Computed values

cubic Mn7Si (No. 225)
functional: DFT (r2SCAN)
mean atomic volume: 14.2 Å³/atom

tetragonal Hf3NbFe4 (No. 123)
functional: WC
magnetization M: 0.13 μB per atom

orthorhombic FeIrN4 (No. 18)
functional: PET-OMat-S (machine-learned potential)
G_Hill: 183.6 GPa
modulus of elasticity (Hill average): 454.8 GPa
polycrystalline Poisson's ratio ν (Hill average): 0.239
longitudinal acoustic velocity (polycrystalline average): 7.359 km/s
transverse wave speed c_T in a polycrystalline solid: 4.311 km/s
Debye characteristic temperature from elastic data: 696.7 K

tetragonal MnReIr8 (No. 83), spiral order, spins rotating in 120° steps
functional: AM05
magnetization M: 0.00 μB per atom

monoclinic Ca2TiSnPN3 (No. 6), (001) plane strained biaxially by +1.2%
functional: DFT-PBEsol
mean atomic volume: 14.8 Å³/atom

CsAgAu2Se2 (C2/m), -0.8% biaxial strain in the (001) plane
functional: DFT-PBEsol
remark: doubtful
electron effective mass: 0.41 mₑ

tetragonal ordered GaTe0.5S0.5 (No. 123), 2 GPa
functional: DFT (LDA)
mean atomic volume: 20.3 Å³/atom

rhombohedral LaInS2 (No. 166)
functional: PET-MAD-S 1.6 (machine-learned potential)
formation enthalpy: -1.66 eV per atom

hexagonal Fe4C2AsSe (No. 187)
functional: r2SCAN+rVV10
mean atomic volume: 11.3 Å³/atom

monoclinic WPt2S4Te2 (No. 12)
functional: DFT (r2SCAN)
remark: doubtful: a missing or small moment may come from starting with too little spin, or none
density of states N(E) averaged over approximately E_F ± 0.2 eV: 0.736 states/eV per atom

P2S2Se (Immm)
functional: PET-OMat-S (machine-learned potential)
lowest ω_opt(Γ) (< 0 if imaginary): -234.1 cm-1

orthorhombic Cu2HgGeSe3Te (No. 38)
functional: DFT (r2SCAN)
formation enthalpy: -0.25 eV per atom

GaB3N2P2, two-dimensional structure, ε_yy = +2%, other strain components zero, y in-plane and ⊥ shortest lattice vector
functional: DFT-PBEsol
remark: doubtful
electron affinity χ: 3.65 eV

monoclinic Ni3Sb4 (No. 12), 7.5 GPa
functional: DFT-PBEsol
589 nm reflectivity: 60.25 %
refractive index at 589 nm: 2.693
absorption index k at 589 nm: 3.669
refractive index at 193 nm: 1.124
absorption index k at 193 nm: 2.584

trigonal NbMo5 (No. 164)
functional: TM
mean atomic volume: 15.9 Å³/atom

TiNiCu (Cmcm)
functional: DFT-PBEsol
mean atomic volume: 12.4 Å³/atom

monoclinic ordered HgS0.25Se0.75 (No. 12), using the Pb4SSe3 cell parameters
functional: DFT (r2SCAN)
average nearest-neighbor distance ⟨d_NN⟩: 2.787 Å
mean Hg-site bond distance (CN = 6): 3.079 Å

rhombohedral Sr3Sb2O8 (No. 166), (0001) plane strained biaxially by +2%
functional: evGW@r2SCAN
calculated electronic band gap: 5.64 eV

trigonal Mg2Ga2S5 (No. 164)
functional: HSE06+D3
calculated electronic band gap: 2.45 eV

open-framework silicon (Si24)
functional: DFT-PBEsol
harmonic mean of the directional hole effective masses: 0.294 mₑ
experimental value: Si (Fd-3m): hole mass 0.537 m_e

CrFe3Te4 (P-43m), -2% biaxial strain in the (001) plane
functional: CHGNet 0.3.0 (machine-learned potential)
mean atomic volume: 21.0 Å³/atom

Y2PbC (P63/mmc), on the lattice of Y2SnC
functional: SevenNet-l3i5 (machine-learned potential)
G_Hill: 43.90 GPa
modulus of elasticity (Hill average): 112.9 GPa
single-crystal elastic constant C11: 143.6 GPa
single-crystal elastic constant C12: 64.27 GPa
single-crystal elastic constant C13: 54.78 GPa
single-crystal elastic constant C33: 155.2 GPa

trigonal CrMoCN (No. 156), +2% (0001) biaxial strain, out-of-plane dimension fixed
functional: r2SCAN+rVV10
density of states N(E) averaged over approximately E_F ± 0.2 eV: 0.532 states/eV per atom
mean Fermi velocity ⟨v_F⟩: 3.848 10⁵ m/s
elastic strain energy: 17.55 meV atom⁻¹
half-trace of the in-plane stress tensor (compression negative): 14.80 GPa

monoclinic C5H5BO4 (No. 14), (001) plane strained biaxially by +2.4%
functional: evGW0@r2SCAN
calculated minimum direct energy gap: 5.773 eV

tetragonal Pd6AuAg (No. 123)
functional: HISS+SOC
remark: doubtful
density of states N(E) averaged over approximately E_F ± 0.2 eV: 0.711 states/eV per atom

tetragonal Ca3RuFe2O9 (No. 123)
functional: PBEsol+SOC
density of states N(E) averaged over approximately E_F ± 0.4 eV: 0.397 states/eV per atom
largest on-site spin moment: 2.771 Bohr magnetons
maximum magnitude of the site-projected orbital moment: 0.026 Bohr magnetons

rhombohedral Cd7S2Se2Te3 (No. 160)
functional: DFT (r2SCAN)
electron effective mass: 0.09 mₑ

AgCu2GaTe4 (I-42m)
functional: DFT (r2SCAN)
density of states N(E) averaged over approximately E_F ± 0.2 eV: 0.606 states/eV per atom

monoclinic ordered PbS0.75Te0.25 (No. 15)
functional: hybrid DFT (HSE06)
calculated electronic band gap: 0.80 eV

tetragonal BaPtSi3 (No. 107), (001) plane strained biaxially by -1.5%
functional: PET-OMAD-S (machine-learned potential)
elastic strain energy: 4.689 meV atom⁻¹
half-trace of the in-plane stress tensor (compression negative): -2.653 GPa

orthorhombic silver gallium selenide (No. 72)
functional: DFT-PBEsol
mean atomic volume: 22.8 Å³/atom
experimental value: AgGaSe2 (I-42d): volume 24.42 Å³/atom (diffraction)

AgAuNiSn (P3m1), at 2.5 GPa
functional: DFT (r2SCAN)
mean atomic volume: 17.1 Å³/atom